First-principles data

zincblende boron phosphide (space group F-43m)
functional: DFT (PBEsol)
volume: 11.6 A^3/atom
measured: volume = 11.77 Å³/atom (diffraction)

niobium arsenide (NbAs) (space group I41md), under 2.5 GPa pressure
functional: DFT (PBEsol)
relative volume change: -1.362 %